First-principles data

K2NiF4-type Ca2GeO4 (space group I4/mmm)
functional: revTPSS
volume: 11.8 Å³/atom
experiment: Ca2GeO4 (Pnma): volume 14.46 Å³/atom (295 K, diffraction)

Pd5ZnBi (space group P4/mmm, no. 123), +3% biaxial strain in the (001) plane, other dimensions held
functional: DFT-PBEsol
reflectance at 589 nm: 64.99 %
refractive index at 589 nm: 2.406
extinction coefficient at 589 nm: 3.986
refractive index at 193 nm: 1.131
extinction coefficient at 193 nm: 1.560

Mg3Hg4Se2Te5 (space group R3m, no. 160), -0.8% uniaxial strain along [0001]
functional: DFT-HSE06
lattice constant a: 4.533 Å
lattice constant c: 76.46 Å
density: 6.118 g/cm³
mean distance to the nearest neighbour: 2.733 Å
shortest distance from Te to its first shell of neighbours: 2.774 Å
longest distance from Te to its first shell of neighbours: 2.838 Å

W3VSe3Te5 (space group P3m1)
functional: DFT (LDA)
density of states within about 0.4 eV of the Fermi level: 0.243 states/eV per atom
spin polarisation near the Fermi level: -10.47 %
largest spin moment on one atom: 0.710 μB

Ti2NbWC3 (space group Cm), -1.2% biaxial strain in the (001) plane
functional: DFT-r2SCAN
longest distance from C to its first shell of neighbours: 2.216 Å
strain normal to the (001) plane: 0.742 %

C5H10N2Te2 (space group C2/c, no. 15)
functional: HSE06+D3(BJ)
calculated band gap: 2.15 eV

PdPtAu7 (space group P-31m, no. 162)
functional: PET-OMat-S (machine-learned potential)
remark: without LO-TO splitting
highest zone-center phonon frequency: 160 cm-1

Ba4CoAu (space group C2/m, no. 12), on the lattice of Ba4PtAu
functional: MACE-MPA-0 (machine-learned potential)
bulk modulus: 9 GPa